Computed values

r²SCAN+rVV10 predicts that P(Se) (site 1 of 3) in ordered W₀.₂₅Mo₀.₇₅Se₁.₅Te₀.₅ [Cm] (substituted fraction x = 1/12) has a calculated widest band gap in the vicinity of the Fermi level of 0.473 eV and a calculated energy separation between the highest filled and lowest empty states of 0.000 eV.
vdW-DF-cx predicts that P(O) in Cl₃MoO [C2] (substituted fraction x = 1/6) (remark: doubtful) has a calculated widest band gap in the vicinity of the Fermi level of 0.510 eV.
HSE gives As₁₆Cd₇Mn [C2] (dopants on mutually distant sites) a calculated widest band gap in the vicinity of the Fermi level of 0.930 eV, a calculated energy separation between the highest filled and lowest empty states of 0.930 eV, a total magnetization of the cell of 10 μB, a max. atomic spin moment ms of 4.617 μB and a pair interaction energy (negative = attractive) of 0.001 eV.
optB86b-vdW predicts that Ba₃Cs₂Cu₂S₁₀Sb₂ [P1̄] has a calculated widest band gap in the vicinity of the Fermi level of 1.489 eV and a calculated energy separation between the highest filled and lowest empty states of 1.489 eV.
HSE gives V(C)× (site 3 of 4) in ordered Sn₀.₁₂₅Si₀.₈₇₅C [C2] (48-atom simulation cell) (remark: doubtful: the run may have ended in a false, metastable or unconverged electronic or spin state) a calculated widest band gap in the vicinity of the Fermi level of 1.435 eV, a calculated energy separation between the highest filled and lowest empty states of 0.685 eV, a total magnetization of the cell of 2 μB and a max. atomic spin moment ms of 0.147 μB.
r²SCAN gives W(Zr) in scheelite GeO₄Zr (substituted fraction x = 1/4) (remark: doubtful: the run may have ended in a false, metastable or unconverged electronic or spin state) a calculated widest band gap in the vicinity of the Fermi level of 2.191 eV and a calculated energy separation between the highest filled and lowest empty states of 1.097 eV.
GGA-PBEsol predicts that Zn(Sn)× in ordered Mg₁.₅Zn₀.₅SnO₄ [Imm2] (28-atom simulation cell) has a calculated widest band gap in the vicinity of the Fermi level of 1.965 eV and a calculated energy separation between the highest filled and lowest empty states of 0.000 eV.
RS-DDH gives Te(Se) in ordered ZnS₀.₇₅Se₀.₂₅ [P6₃mc] (substituted fraction x = 1/6) a calculated widest band gap in the vicinity of the Fermi level of 2.439 eV and a calculated energy separation between the highest filled and lowest empty states of 2.439 eV.
HSE predicts that Sb(Te) (site 5 of 7) in Hg₃Mg₂Te₇Zn₂ [Cm] (Sb doping level: 14.3%) has a calculated widest band gap in the vicinity of the Fermi level of 0.292 eV and a calculated energy separation between the highest filled and lowest empty states of 0.000 eV.
HSE predicts that V(Th)× in CaRb₂Se₄Th [P2/m] (32-atom simulation cell) has a calculated widest band gap in the vicinity of the Fermi level of 1.861 eV, a calculated energy separation between the highest filled and lowest empty states of 0.303 eV, a total magnetization of the cell of 4 μB and a max. atomic spin moment ms of 0.715 μB.
HSE predicts that I(S) (5-fold site) in AlRbS₂ [Ama2] (substituted fraction x = 1/16) has a calculated widest band gap in the vicinity of the Fermi level of 1.460 eV, a calculated energy separation between the highest filled and lowest empty states of 1.460 eV, a total magnetization of the cell of 1 μB and a max. atomic spin moment ms of 0.135 μB.
In experiments on undoped AlCaN3Si (Cmc21), the optical gap is 5.3 eV (powder, absorption edge, approximate, diffuse reflection). GW (G0W0 from r²SCAN) gives V(Si)× in AlCaN₃Si [P2₁] (36-atom simulation cell) a calculated widest band gap in the vicinity of the Fermi level of 2.418 eV and a calculated energy separation between the highest filled and lowest empty states of 1.385 eV.
In experiments on undoped OZn (phase not stated), the band gap is 3.2 eV (near room temperature). r²SCAN+D3(BJ) gives V(Zn)× (site 2 of 3) in OZn [R3m] (24-atom simulation cell) a calculated widest band gap in the vicinity of the Fermi level of 1.344 eV and a calculated energy separation between the highest filled and lowest empty states of 0.000 eV.
HSE predicts that Pd(Te)× in PdSrTe [P6₃/mmc] (24-atom simulation cell) has a calculated widest band gap in the vicinity of the Fermi level of 0.320 eV and a calculated energy separation between the highest filled and lowest empty states of 0.320 eV.
GW (G0W0 from r²SCAN) gives Ba3CaGe2O8 [P-3m1] a calculated widest band gap in the vicinity of the Fermi level of 6.452 eV and a calculated energy separation between the highest filled and lowest empty states of 6.452 eV.
HSE predicts that ordered Sn₀.₅Ge₀.₂₅Si₀.₂₅ [I2₁2₁2₁] has a calculated widest band gap in the vicinity of the Fermi level of 0.383 eV and a calculated energy separation between the highest filled and lowest empty states of 0.383 eV.
PBE0 gives W(Ge) in As₂GeTe₄ [R3̄m] (substituted fraction x = 1/4) (remark: doubtful: the moment doesn't fit the electron count, so bands are partly filled on this k-mesh) a calculated widest band gap in the vicinity of the Fermi level of 0.351 eV, a calculated energy separation between the highest filled and lowest empty states of 0.000 eV, a total magnetization of the cell of 3 μB and a max. atomic spin moment ms of 2.085 μB.
HSE gives Na substituting for Sn in Ruddlesden-Popper Ba2SnO4 [I4/mmm] (1 in 5) a calculated widest band gap in the vicinity of the Fermi level of 2.916 eV, a calculated energy separation between the highest filled and lowest empty states of 0.000 eV and a total magnetization of the cell of 3 μB.
Measurements on undoped InGaZnO4 (R-3m) find a band gap of 3.27 eV (powder, optical gap). LDA predicts that H substituting for O (3-fold site) in InGaZnO4 [Cmcm] (12.5% H) has a calculated widest band gap in the vicinity of the Fermi level of 1.515 eV and a calculated energy separation between the highest filled and lowest empty states of 0.000 eV.
r²SCAN predicts that BaI₂O₆ [C2/c] has a calculated widest band gap in the vicinity of the Fermi level of 4.133 eV and a calculated energy separation between the highest filled and lowest empty states of 4.133 eV.
r²SCAN predicts that In4Ga3PAs6 [P1] has a calculated widest band gap in the vicinity of the Fermi level of 0.429 eV and a calculated energy separation between the highest filled and lowest empty states of 0.429 eV.
HSE gives a neutral F interstitial in Ga3AlSb4 [P-4m2] (32-atom cell) (remark: doubtful: a hybrid seldom loses a moment, so this one has probably kept a false state from its start) a calculated widest band gap in the vicinity of the Fermi level of 0.341 eV, a calculated energy separation between the highest filled and lowest empty states of 0.000 eV, a total magnetization of the cell of 0.000 μB and a max. atomic spin moment ms of 0.000 μB.
HSE predicts that F₃O₂Re [P2₁/c] has a calculated widest band gap in the vicinity of the Fermi level of 5.294 eV and a calculated energy separation between the highest filled and lowest empty states of 5.294 eV.
HSE06+D3(BJ) gives ordered AlTeBr₀.₅I₀.₅ [Cm] a calculated widest band gap in the vicinity of the Fermi level of 2.591 eV and a calculated energy separation between the highest filled and lowest empty states of 2.591 eV.
Experimentally, Bi2O3 (phase not stated) has a band gap of 2.8 eV (n-type electrode). DD-RSH-CAM gives Pd(Bi) (5-fold site) in HP-Bi₂O₃ [P31c] (Pd doping level: 12.5%) a calculated widest band gap in the vicinity of the Fermi level of 2.577 eV, a calculated energy separation between the highest filled and lowest empty states of 2.577 eV, a total magnetization of the cell of 1 μB and a max. atomic spin moment ms of 0.603 μB.
HSE gives As substituting for Te (site 3 of 3) in a sheet of Sb4STe5 (1 in 10) a calculated widest band gap in the vicinity of the Fermi level of 0.524 eV and a calculated energy separation between the highest filled and lowest empty states of 0.000 eV.
HSE gives Mn2FeTaO6 [R3] a calculated widest band gap in the vicinity of the Fermi level of 2.459 eV, a calculated energy separation between the highest filled and lowest empty states of 2.459 eV and a max. atomic spin moment ms of 4.346 μB.
GW (G0W0 from r²SCAN) predicts that Ga(B) in BO₃Tl₃ [P6₃/m] (substituted fraction x = 1/4) has a calculated widest band gap in the vicinity of the Fermi level of 1.807 eV and a calculated energy separation between the highest filled and lowest empty states of 1.807 eV.
HSE predicts that V(O)× (site 2 of 4) in ordered Mg₀.₆₂₅Zn₀.₃₇₅O [P2/m] (32-atom simulation cell) has a calculated widest band gap in the vicinity of the Fermi level of 2.953 eV and a calculated energy separation between the highest filled and lowest empty states of 2.953 eV.
HSE gives BrN₃Pb [Pnma] a calculated widest band gap in the vicinity of the Fermi level of 3.505 eV and a calculated energy separation between the highest filled and lowest empty states of 3.505 eV.
In the lab, O7Sr3Ti2 (I4/mmm) shows a band gap of 3.2 eV (layered perovskite). DSH gives Ruddlesden–Popper O₇Sr₃Ti₂ a calculated widest band gap in the vicinity of the Fermi level of 4.534 eV and a calculated energy separation between the highest filled and lowest empty states of 4.534 eV.
In the lab, O3SrTi (I4/mcm) shows a band gap of 3.25 eV (perovskite, single crystal, 8 K, time-gated photoluminescence). HSE gives tetragonal O₃SrTi a calculated widest band gap in the vicinity of the Fermi level of 3.383 eV and a calculated energy separation between the highest filled and lowest empty states of 3.383 eV.